With our DFT code (PBEsol), we obtain for HfO2: monoclinic HfO2 with 1 Ti and 2 H added, and 1 Hf removed, structure 8948a8 an energy referenced to the starting point of -1.93 eV.

Calculations on H2N–Si(NH)–O–Si–H dimers with PBE yield a strain and steric energy penalty of 0.83 eV per dimer.

Calculations on ScIrAs [Pnma] with PBE yield an average volume per atom of 16.7 Å^3/atom.

Calculations on the (112) surface of alpha-WB [I41/amd] with RPBE yield a nitrogen adsorption energy calculated with the RPBE functional of -0.52 eV, an oxygen adsorption energy calculated with the RPBE functional of -0.61 eV and a nitrogen adsorption energy minus oxygen adsorption energy calculated with the RPBE functional of 0.10 eV.

Calculations on CsAu3S2 [P-3m1] with r²SCAN+rVV10 yield a magnetic moment of 0.00 μ_B/atom.

With PBEsol, we obtain for an Al3InP4 layer with thickness d = 0.7 µm and doping N = 3·10¹⁶ cm⁻³ a mixing energy relative to the binary end members of 8.6 meV atom⁻¹.

Calculations on H3CO–Si(O)(O)–Si(O)(O)–NH2 dimers at +1.5% strain with VASP (PBE, half hole) yield an O 1s core-level shift of 0.90 eV and a Si 2p chemical shift for the left atom of 3.20 eV.

With VASP (RPBE), we obtain for the Pt-terminated Pt/Co bilayer on Ru(0001) with an imposed strain of −1% at T = 400 °C and P = 10000 Pa (remark: counted from water less hydrogen) a ΔE_O of 2.33 eV.

Calculations on B2S2O9 [C2] with r²SCAN+rVV10 yield an average volume per atom of 10.4 Å^3/atom.

With r2SCAN, we obtain for Na3WO4Cl [P21] a density of 3.81 g/cm^3 and a cohesive energy of 4.89 eV per atom.

Calculations on Ac3Ir7B2 [R-3m] with r2SCAN yield an E_surf for the lowest-energy termination of the most easily formed face of 1.28 J m-2 and an electron work function for the energetically most favorable surface orientation and termination of 2.31 eV.

With PBE, we obtain for the HgIn (11-23) surface [R-3m] a γ_surf of 0.30 J m-2.

Calculations on the Mg2Ga (100) surface [I4/mmm] with r2SCAN yield a workfunction of 3.83 eV.

With r2SCAN, we obtain for CeCuAs2 [P4/nmm] a largest site-resolved magnetic moment of 0.78 μ_B and a magnitude of the spin polarization at the Fermi level of 0.0 %.

Calculations on Gd2MgNi2 [P4/mbm] with r2SCAN yield a formation energy of -0.27 eV per atom.

Calculations on gamma-AgI with r2SCAN yield a magnetic moment of 0.00 μ_B/atom.

Calculations on (Mg, Te) co-doped GaP–45% InP (10^18.85 cm⁻³ Mg, 10^18.8 cm⁻³ Te) annealed at 475 °C after growth at 1000 °C in 10^−1 bar of hydrogen at anion share 0.5 with HSE (33% exact exchange) defect and phase energies in mass action yield a log10 dopant solubility [cm^-3] of 18.94 and a supersaturation expressed as a chemical potential difference of -0.0882 eV.

Calculations on the LiPaO3 (10-11) surface [R-3m] with r²SCAN+rVV10 yield a γ_surf of 1.08 J m-2.

With r2SCAN, we obtain for Pd3Sb [Fm-3m] a magnetic moment of 0.00 μ_B/atom.

Calculations on a H interstitial (H(i)) in K2PdAs2 [Cmcm] with r²SCAN+rVV10, against HSE06's band edges yield a deepest defect transition level, from the nearer of the VBM and CBM of 0.69 eV, a donor ionization energy of 1.08 eV and an interstitial hydrogen acceptor energy E_A − E_V of 0.85 eV.

With r²SCAN+rVV10, averaged at 300 K, we obtain for CdAl2O(BO3)2 [R32] a ⟨m_h*⟩ of 5.48 m_e.

With HSE06, we obtain for Rb2Zn3S4 [Ibam] a calculated minimum direct energy gap of 3.83 eV.

Calculations on Cu3Pt/Cu(111) under −2% strain at 150 °C with RPBE harmonic vibrations yield an atop CO C-O stretch of 2052 cm^-1.

Calculations on CdCl2 [P4/nmm] with HSE06+D3 yield a calculated band gap E_g of 3.16 eV. When CdCl2 (R-3m) is measured, the band gap is 6.4 eV (single crystal, near-normal-incidence reflectance).

Calculations on CsNaO [P4/nmm] with HSE06+D3 yield an average volume per atom of 19.3 Å^3/atom.

With r2SCAN, we obtain for Ca2Si [P63/mmc] a density of 2.31 g/cm^3, an energy relative to competing phases of 54 meV atom⁻¹, a cohesive energy of 3.44 eV per atom and a density of states at the Fermi level of 0.06 per eV per atom. When Ca2Si (PbCl2 type, Pnma) is measured, the density is 2.17 g/cm³.

With r2SCAN, we obtain for BaAcAg2 [P21/m] an average volume per atom of 33.6 Å^3/atom.

With our DFT code (PBEsol), we obtain for Cu: the Cu(111) surface with 1 Cl, 2 O and 1 H added, structure f6fb2f an energy referenced to the starting point of -0.79 eV.

Calculations on Si: silicon with 2 Na and 1 H added, and 1 Si removed, in charge state −1, structure 5e8800 with our DFT code (PBEsol) yield an energy referenced to the starting point of 0.11 eV.

With RPBE, we obtain for the tetragonal Mn2Sb (001) surface a carbon adsorption energy calculated with the RPBE functional of 3.35 eV, a *CO adsorption energy ΔE from RPBE of -0.68 eV and a DFT-RPBE adsorption energy of atomic carbon minus that of CO of 4.03 eV.

With HSE06, we obtain for Na8(O2)(PO4)2 [C2/m] a calculated minimum direct energy gap of 4.59 eV.

With VASP (PBE), we obtain for 2H-BP with a thickness of 10 µm and a doping density of 1 × 10¹⁶ cm⁻³ a reverse bias at breakdown of 261 V, a maximum field strength at breakdown of 1.02 MV/cm, an electron drift velocity at breakdown of 1.03 10⁷ cm/s and an impact ionisation threshold for holes of 3.14 eV.